Simulation summary

| Compound | Space group | Functional | Result | observed |
|---|---|---|---|---|
| tetragonal RbNa2Mn3P3 | P4/nmm | r2SCAN | volume 21.4 Å³ per atom | - |
| trigonal ScBe2Si2 | P-3m1 | r2SCAN | net moment 0.00 μB per atom | - |
| Eu2GeS4 | P21 | PBE | largest atomic moment 6.80 μB; magnetisation 0.93 T; lead of parallel spins over the best other order 3 meV per magnetic atom | - |
| tetragonal Cu2CdTiTe4 | P-42m | HSE06 | theoretical band gap 1.91 eV | - |
| MgZnO2 | R-3m | r2SCAN | theoretical least direct gap 3.72 eV | MgZnO2 (alloy, P63mc): band gap 4.5 eV (film) |
| tetragonal ordered K0.5Na0.5TlTe2 | I422 | HSE06 | theoretical least direct gap 0.78 eV | - |
| trigonal Sr3BrCl5 | P3m1 | HSE06 | energy of formation -2.61 eV per atom | - |
| Li2TlS2 | I4/mmm | PBE | energy of formation -0.71 eV per atom | - |